r2SCAN meta-GGA predicts that monoclinic manganese chromium vanadium sulfide MnCr4VS8 (space group C2/m) has a highest magnetic moment on any atom of 4.17 Bohr magnetons, a magnetic polarization J of 0.00 T and an E(lowest non-FM order) − E(FM) of -70 meV per magnetic atom.

r2SCAN+rVV10 gives K2CoMn2S4 (space group Ibam) a highest magnetic moment on any atom of 3.96 Bohr magnetons and a magnetic polarization J of 0.00 T.

r2SCAN meta-GGA gives rhombohedral calcium silver copper fluoride CaAgCuF6 (space group R-3) a highest magnetic moment on any atom of 1.04 Bohr magnetons, a magnetic polarization J of 0.00 T and an E(lowest non-FM order) − E(FM) of -12.4 meV per magnetic atom.

r2SCAN meta-GGA predicts that tetragonal scandium molybdenum oxide ScMoO4 (space group I41/a) has a highest magnetic moment on any atom of 0.45 Bohr magnetons, a magnetic polarization J of 0.00 T and an E(lowest non-FM order) − E(FM) of -3 meV per magnetic atom.

r2SCAN meta-GGA gives LiMnNiSi (space group P4/nmm) a highest magnetic moment on any atom of 3.78 Bohr magnetons, a magnetic polarization J of 0.98 T, an absolute spin polarisation at the Fermi level of 0.0 % and an E(lowest non-FM order) − E(FM) of 74 meV per magnetic atom.

r2SCAN meta-GGA predicts that trigonal potassium hexafluororhodate(IV) (space group P-3m1) has a highest magnetic moment on any atom of 0.59 Bohr magnetons, a magnetic polarization J of 0.00 T and an E(lowest non-FM order) − E(FM) of -2 meV per magnetic atom.

r2SCAN meta-GGA gives orthorhombic lanthanum aluminum silicide La2AlSi2 (space group Cmcm) (remark: the magnetic order is undecided) a highest magnetic moment on any atom of 0.20 Bohr magnetons, a magnetic polarization J of 0.06 T, an absolute spin polarisation at the Fermi level of 13 % and an E(lowest non-FM order) − E(FM) of 3 meV per magnetic atom.

DFT (PBE) gives monoclinic MnSbS2Br (space group C2/m) a highest magnetic moment on any atom of 4.26 Bohr magnetons, a magnetic polarization J of 0.00 T and an E(lowest non-FM order) − E(FM) of -51 meV per magnetic atom.

r2SCAN+U+rVV10 gives Ni3Si2O5(OH)4 (space group P31m) (remark: the magnetic order is undecided) a highest magnetic moment on any atom of 1.71 Bohr magnetons, a magnetic polarization J of 0.40 T and an E(lowest non-FM order) − E(FM) of 0.0 meV per magnetic atom.

HSE06 hybrid DFT predicts that triclinic vanadium oxide V7O15 (space group P1) has a highest magnetic moment on any atom of 1.47 Bohr magnetons, a magnetic polarization J of 0.11 T and an E(lowest non-FM order) − E(FM) of -6 meV per magnetic atom.

r2SCAN+rVV10 gives rhombohedral gadolinium iron iodide Gd2FeI2 (space group R-3m) (remark: the magnetic order is undecided) a highest magnetic moment on any atom of 7.35 Bohr magnetons, a magnetic polarization J of 0.00 T, an absolute spin polarisation at the Fermi level of 0.0 % and an E(lowest non-FM order) − E(FM) of -225 meV per magnetic atom.

r2SCAN+U predicts that orthorhombic iron cobaltite (space group Imma) has a highest magnetic moment on any atom of 3.98 Bohr magnetons, a magnetic polarization J of 0.33 T and an E(lowest non-FM order) − E(FM) of -79 meV per magnetic atom. Measurements on Co2FeO4 (spinel, Fd-3m) find a saturation moment per atom of 0.14 μB (0 K).

r2SCAN+U gives Li2Ni4TeO8 (space group I4/mmm) a highest magnetic moment on any atom of 1.67 Bohr magnetons, a magnetic polarization J of 0.00 T and an E(lowest non-FM order) − E(FM) of -97 meV per magnetic atom.

r2SCAN meta-GGA gives monoclinic iron cobalt arsenide FeCoAs4 (space group P2/m) a highest magnetic moment on any atom of 0.81 Bohr magnetons, a magnetic polarization J of 0.00 T, an absolute spin polarisation at the Fermi level of 17 % and an E(lowest non-FM order) − E(FM) of -3 meV per magnetic atom.

r2SCAN meta-GGA gives cubic TiVNiBe intermetallic (space group F-43m) a highest magnetic moment on any atom of 2.09 Bohr magnetons, a magnetic polarization J of 0.71 T, an absolute spin polarisation at the Fermi level of 100 % and an E(lowest non-FM order) − E(FM) of 109 meV per magnetic atom.

r2SCAN+U predicts that monoclinic Mn2O3(OH) (space group P21) has a highest magnetic moment on any atom of 3.22 Bohr magnetons, a magnetic polarization J of 1.33 T, an absolute spin polarisation at the Fermi level of 100 % and an E(lowest non-FM order) − E(FM) of 47 meV per magnetic atom.

r2SCAN+U+rVV10 gives monoclinic thallium chromium chloride TlCrCl3 (space group Cc) a highest magnetic moment on any atom of 3.43 Bohr magnetons, a magnetic polarization J of 0.00 T and an E(lowest non-FM order) − E(FM) of -17 meV per magnetic atom.

r2SCAN meta-GGA predicts that tetragonal Ti4VSiSb2 (space group I4/mcm) has a highest magnetic moment on any atom of 1.43 Bohr magnetons, a magnetic polarization J of 0.00 T, an absolute spin polarisation at the Fermi level of 0.0 % and an E(lowest non-FM order) − E(FM) of -60.1 meV per magnetic atom.

r2SCAN meta-GGA predicts that hexagonal lutetium cobalt boride LuCo4B (space group P6/mmm) has a highest magnetic moment on any atom of 1.96 Bohr magnetons, a magnetic polarization J of 0.78 T, an absolute spin polarisation at the Fermi level of 53 % and an E(lowest non-FM order) − E(FM) of 4 meV per magnetic atom. Measurements on it find a saturation moment per atom of 0.357 μB.

r2SCAN+U gives rhombohedral sodium nickel fluoride (space group R3c) a highest magnetic moment on any atom of 1.74 Bohr magnetons, a magnetic polarization J of 0.00 T and an E(lowest non-FM order) − E(FM) of -45 meV per magnetic atom. In experiments on NaNiF3 (perovskite, Pnma), the ordered moment is 2.2 μB (for Ni, neutron diffraction). In experiments on NaNiF3 (phase not stated), the saturation moment per atom is 0.0118 μB (in a saturating field, 77 K, weak ferromagnetic moment of canted antiferromagnet).

DFT (PBE) predicts that orthorhombic manganese selenate (space group Cmcm) has a highest magnetic moment on any atom of 4.00 Bohr magnetons, a magnetic polarization J of 0.00 T and an E(lowest non-FM order) − E(FM) of -45 meV per magnetic atom. In experiments on it, the ordered moment is 4.76 μB (α, NiSO4 type, for Mn, 5 K, neutron diffraction).

r2SCAN+U gives tetragonal cobalt tetrafluoride (space group I4/m) a highest magnetic moment on any atom of 3.23 Bohr magnetons, a magnetic polarization J of 0.00 T and an E(lowest non-FM order) − E(FM) of -171 meV per magnetic atom.

r2SCAN meta-GGA predicts that TiMnRh2 (space group P4/mmm) has a highest magnetic moment on any atom of 3.97 Bohr magnetons, a magnetic polarization J of 0.99 T, an absolute spin polarisation at the Fermi level of 26 % and an E(lowest non-FM order) − E(FM) of 14 meV per magnetic atom.

r2SCAN meta-GGA predicts that orthorhombic manganese gallium arsenide MnGa2As3 (space group Imm2) has a highest magnetic moment on any atom of 3.89 Bohr magnetons, a magnetic polarization J of 0.34 T, an absolute spin polarisation at the Fermi level of 100 % and an E(lowest non-FM order) − E(FM) of 56 meV per magnetic atom.

r2SCAN meta-GGA predicts that monoclinic vanadium manganese boride VMnB8 (space group P2/m) has a highest magnetic moment on any atom of 0.56 Bohr magnetons, a magnetic polarization J of 0.00 T, an absolute spin polarisation at the Fermi level of 0.0 % and an E(lowest non-FM order) − E(FM) of -6 meV per magnetic atom.

r2SCAN+rVV10 gives tetragonal V2OSe2 (space group I4/mmm) a highest magnetic moment on any atom of 1.25 Bohr magnetons, a magnetic polarization J of 0.00 T and an E(lowest non-FM order) − E(FM) of -36 meV per magnetic atom.

r2SCAN meta-GGA predicts that triclinic copper nickel gallium sulfide CuNiGa4S8 (space group P1) has a highest magnetic moment on any atom of 1.37 Bohr magnetons, a magnetic polarization J of 0.00 T and an E(lowest non-FM order) − E(FM) of -46 meV per magnetic atom.

DFT (PBEsol) gives Li2VSiO5 (space group P4/nmm) a highest magnetic moment on any atom of 0.66 Bohr magnetons, a magnetic polarization J of 0.00 T and an E(lowest non-FM order) − E(FM) of -2 meV per magnetic atom. In the lab, it shows an ordered moment of 0.63 μB (for V, 1.44 K, neutron powder diffraction).

r2SCAN meta-GGA gives K2CrMnAs2 (space group Pccm) a highest magnetic moment on any atom of 4.02 Bohr magnetons, a magnetic polarization J of 0.00 T, an absolute spin polarisation at the Fermi level of 0.0 % and an E(lowest non-FM order) − E(FM) of -175 meV per magnetic atom.

r2SCAN+rVV10 gives KO3 (space group I4/mcm) a highest magnetic moment on any atom of 0.30 Bohr magnetons, a magnetic polarization J of 0.00 T and an E(lowest non-FM order) − E(FM) of -2 meV per magnetic atom.

r2SCAN meta-GGA gives tetragonal Ti2FeCu2 intermetallic (space group I4/mmm) a highest magnetic moment on any atom of 1.73 Bohr magnetons, a magnetic polarization J of 0.04 T, an absolute spin polarisation at the Fermi level of 8 % and an E(lowest non-FM order) − E(FM) of 1 meV per magnetic atom.

r2SCAN+U gives FeAlF6 (space group Imma) a highest magnetic moment on any atom of 4.11 Bohr magnetons, a magnetic polarization J of 0.00 T and an E(lowest non-FM order) − E(FM) of -38.7 meV per magnetic atom.